First-principles data

At the SCAN+rVV10 level, Ir2RhAl3 [Cmmm, no. 65] (+1% (001) biaxial strain) shows a DOS within ~0.2 eV of E_F of 0.318 states/eV per atom, a strain energy per atom of 3.567 meV atom⁻¹ and an average in-plane stress (σ_xx + σ_yy)/2 (tensile > 0) of 4.326 GPa.
According to PBEsol, Ti4NiCu3 [P4mm, no. 99] has a second-order elastic constant C33 of 212.4 GPa, a second-order elastic constant C44 of 99.10 GPa, a ν_VRH of 0.300, a longitudinal wave velocity of the polycrystalline aggregate of 6.048 km s⁻¹, a transverse sound velocity v_t of the polycrystalline aggregate of 3.235 km s⁻¹ and a Debye temperature derived from elastic moduli of 450.5 K.
According to WC, Mo3Ir [Pm-3n, no. 223] (pressure: 2.5 GPa) has a calculated bandgap of 0.00 eV. In the lab, Mo3Ir (Pm-3n) at ambient pressure shows a band gap of 0 eV (a metal, no gap).
According to HSE06, CdZnSSe [Pmm2, no. 25] has a calculated lowest direct band-gap energy E_dir of 2.019 eV. Measurements on Cd0.5Zn0.5S0.5Se0.5 (wurtzite, P63mc) find a band gap of 2.43 eV (film, 300 K, optical transmission).
According to HSE06, AgAu3Br3I [Cm, no. 8] has a calculated bandgap of 3.66 eV.
According to r2SCAN-L, In3GaAlAs5 [Cm] has an average electron effective mass of 0.03 m_e.
At the r²SCAN level, Mg2Zn2SnGeO8 [C2/m] shows an atomic volume of 10.9 A^3/atom.
At the SCAN level, AlSH [P-6m2, no. 187] shows a DOS within ~0.2 eV of E_F of 0.133 states/eV per atom.
At the BEEF-vdW level, Tl2Ga2SSe3 [R3m] shows an atomic volume of 30.0 A^3/atom.
According to HSE06, CoGe [Pnma, no. 62] has a DOS within ~0.2 eV of E_F of 0.340 states/eV per atom.
According to SevenNet-l3i5 (machine-learned potential), YAgNiB2C [I-4m2] has a lowest Γ-point phonon frequency excluding acoustic modes (imaginary reported as negative) of -61.60 1/cm.
At the SevenNet-0 (machine-learned potential) level, CaMgLuWO6 [Cm, no. 8] (remark: without LO-TO splitting) shows a highest phonon wavenumber at q = 0 (without LO–TO splitting) of 775 1/cm.
At the PET-OMat-S (machine-learned potential) level, Al3PAs2 [Imm2, no. 44] shows a Hill-averaged shear modulus G_H of 41.39 GPa, a polycrystalline Young's modulus (Hill) of 104.1 GPa, a ν_VRH of 0.258, a H_V (empirical estimate) of 6.250 GPa, a longitudinal wave velocity of the polycrystalline aggregate of 6.293 km s⁻¹ and a transverse sound velocity v_t of the polycrystalline aggregate of 3.594 km s⁻¹.
According to rSCAN, AgCd2TlSe4 [I-42m, no. 121] (remark: doubtful: the gap is so narrow that the bands may be crossed or inverted) has a calculated bandgap of 0.14 eV.
According to PBEsol, YSc3C2S2 [P3m1, no. 156] has a formation energy of -1.37 eV/atom.
According to MS1, ZrFe4Pd [F-43m, no. 216] has a DOS within ~0.2 eV of E_F of 0.713 states/eV per atom, a near-E_F spin polarization of -43.80 % and a highest spin magnetic moment among all atomic sites of 2.452 μ_B.
According to N12, Zn4SeTe3 [Pmm2, no. 25] has a Hill-averaged shear modulus G_H of 25.39 GPa, a polycrystalline Young's modulus (Hill) of 65.27 GPa, a ν_VRH of 0.285, a longitudinal wave velocity of the polycrystalline aggregate of 3.879 km s⁻¹ and a transverse sound velocity v_t of the polycrystalline aggregate of 2.126 km s⁻¹.
According to PBEsol, KCuI2 [I-42d, no. 122] (remark: doubtful: it relaxed to a cell whose proportions differ from the given one's by over 8%) has an atomic volume of 33.7 A^3/atom.
At the HSE06 level, InGa2BAs4 [R3m, no. 160] (-1.6% (0001) biaxial strain) shows a strain energy per atom of 5.638 meV atom⁻¹ and an average in-plane stress (σ_xx + σ_yy)/2 (tensile > 0) of -2.654 GPa.
At the SevenNet-0+D3(BJ) (machine-learned potential) level, HgZn3Se2Te2 [P3m1] (+1.5% uniaxial strain along [11-20]) shows a strain energy per atom of 0.614 meV atom⁻¹ and a uniaxial normal stress (compression negative) of 0.478 GPa.
According to PET-MAD-S 1.6 (machine-learned potential), V3Ag4 [P6/mmm, no. 191] has a Hill-averaged shear modulus G_H of 22.53 GPa, a polycrystalline Young's modulus (Hill) of 63.32 GPa, a second-order elastic constant C11 of 171.1 GPa, a second-order elastic constant C12 of 117.0 GPa, a second-order elastic constant C13 of 48.68 GPa and a second-order elastic constant C33 of 234.4 GPa.
According to SevenNet-l3i5 (machine-learned potential), RbCdInCl6 [P312, no. 149] has a lowest Γ-point phonon frequency excluding acoustic modes (imaginary reported as negative) of 35.65 1/cm.
At the RS-DDH level, KLaPbF6 [P3, no. 143] shows a calculated lowest direct band-gap energy E_dir of 8.157 eV.
At the r²SCAN level, YNbSi [P4/nmm] shows a lattice parameter a of 4.013 Å, a cell parameter along the c axis of 7.754 Å, a ρ of 5.581 g/cc and a ⟨d_NN⟩ of 2.811 Å.